First-principles data

At the TASK level, Cu2In2Te3S (C2, No. 5) shows a calculated VBM–CBM gap of 0.81 eV.
At the HSE03 level, BeSe2 (C2/m, No. 12) shows a calculated VBM–CBM gap of 0.00 eV.
At the r²SCAN+SOC level, half-Heusler ZrRuSb shows a calculated VBM–CBM gap of 0.00 eV.
At the HSE06 hybrid DFT level, Al4P3As (R3m) (at 8 GPa) shows a calculated VBM–CBM gap of 1.83 eV.
According to HSE06 hybrid DFT, Ga2InAsSb2 (Imm2, No. 44) has a calculated VBM–CBM gap of 0.31 eV.
At the PBEsol0+SOC level, K2LiIrH6 (P-3m1, No. 164) shows a calculated VBM–CBM gap of 5.07 eV.
In the lab, unstrained MgAgSb (I-4c2) shows a band gap of 0.16 eV (estimate from experiment). At the HSE06 hybrid DFT level, β-MgAgSb (+0.75% biaxial strain in the (100) plane) shows a calculated VBM–CBM gap of 0.00 eV.
At the LAK level, Li2ZrSe3 (C2/m, No. 12) shows a calculated VBM–CBM gap of 1.52 eV.
As measured, unstrained RuAl2 (Fddd) has a band gap of 0.3 eV (polycrystal, 95% dense, Arrhenius fit of resistivity above 500 K). At the DFT-LDA level, RuAl2 (Fddd) (-0.75% uniaxial strain along [010]) (remark: doubtful: the gap is so narrow that the bands may be crossed or inverted) shows a calculated VBM–CBM gap of 0.07 eV.
At the evGW0@r²SCAN level, B3As2Sb (P3m1) (-1.5% biaxial strain in the (10-10) plane) shows a calculated VBM–CBM gap of 1.16 eV.
As measured, In (I4/mmm) has a band gap of 0 eV (a metal, no gap). At the HSE06 hybrid DFT level, In (I4/mmm, No. 139) shows a calculated VBM–CBM gap of 0.00 eV.
According to HISS+SOC, CdHg2ZnS4 (Cm, No. 8) has a calculated VBM–CBM gap of 1.81 eV.
At the BEEF-vdW level, Cd5STe2Se2 (P1, No. 1) shows a calculated VBM–CBM gap of 0.53 eV.
At the evGW@r²SCAN level, CaH4O2Br2 (C2/m, No. 12) shows a calculated VBM–CBM gap of 8.79 eV.
According to r2SCAN meta-GGA, Hf2TiPt9 (P-3m1) (-2.25% biaxial strain in the (0001) plane) has a calculated VBM–CBM gap of 0.00 eV.
According to HSEsol, Pb2GeSn (Pmm2, No. 25) has a calculated VBM–CBM gap of 0.00 eV.
At the HSE06 hybrid DFT level, LiY2AuO2Te2 (P-4m2, No. 115) (+0.8% uniaxial strain along [100]) shows a calculated VBM–CBM gap of 1.37 eV.
At the PBEsol0 level, thortveitite-type Mn2As2O7 (remark: not the ground state) shows a calculated VBM–CBM gap of 3.04 eV.
In the lab, unstrained BiNbO4 (phase not stated) shows a band gap of 2.6 eV. According to rVV10, BiNbO4 (Cmc2_1, No. 36) (+2.25% uniaxial strain along [010]) has a calculated VBM–CBM gap of 2.21 eV.
According to DFT (PBEsol), Hf2InN (P6_3/mmc, No. 194) (+2% biaxial strain in the (11-20) plane) has a calculated VBM–CBM gap of 0.00 eV.
At the HSE06+D3(BJ) level, Ti3Te5Se (P31m, No. 157) shows a calculated VBM–CBM gap of 0.00 eV.
According to HISS, quaternary Heusler MnCoNiSn (F-43m) has a calculated VBM–CBM gap of 0.00 eV.
At the HSE06 hybrid DFT level, PdIn2 (R-3m, No. 166) (on the lattice of AgIn2) shows a calculated VBM–CBM gap of 0.00 eV.
According to ωB97X, Rb2Ag2SeTe (P-6m2) (-3% biaxial strain in the (10-10) plane, other dimensions held) has a calculated VBM–CBM gap of 4.82 eV.